{"compound": "α-iron tetraphosphide", "method": "AM05", "theoretical direct gap Eg^dir [eV]": 0.95, "measured": "band gap 0.32 eV (monoclinic, 300 K, thermal gap, twice the resistivity activation energy, resistivity vs temperature)"}
{"compound": "zinc arsenide", "space_group": "P4₂/nmc, no. 137", "system": "using the r²SCAN-relaxed structure", "method": "G0W0 from r2SCAN, plus r2SCAN's shift by spin-orbit coupling", "theoretical direct gap Eg^dir [eV]": 0.49, "measured": "Zn3As2 (I41/acd): band gap 1.0 eV"}
{"compound": "Tl₄CdI₆", "space_group": "P4/mnc, no. 128", "system": "geometry: r2SCAN-rVV10", "method": "HSE06 with spin-orbit coupling", "theoretical direct gap Eg^dir [eV]": 2.23, "measured": "band gap 2.8 eV"}
{"compound": "monticellite (calcium magnesium orthosilicate)", "method": "AM05", "theoretical direct gap Eg^dir [eV]": 4.82}
{"compound": "Ba₄B₁₁O₂₀F", "space_group": "Cmc2₁, no. 36", "method": "DFT (LDA)", "theoretical direct gap Eg^dir [eV]": 5.04}
{"compound": "rocksalt strontium selenide", "system": "geometry: r2SCAN-rVV10", "method": "r2SCAN0", "theoretical direct gap Eg^dir [eV]": 4.68, "measured": "smallest direct gap 4.47 eV (NaCl type, single crystal, 2 K, direct gap at X point)"}
{"compound": "monazite-type lanthanum vanadate", "system": "using the r²SCAN-relaxed structure", "method": "r2SCAN0", "theoretical direct gap Eg^dir [eV]": 6.32}
{"compound": "RuIn₃", "space_group": "P4₂/mnm, no. 136", "system": "using the r²SCAN-relaxed structure", "method": "GLLB-SC", "theoretical direct gap Eg^dir [eV]": 0.83}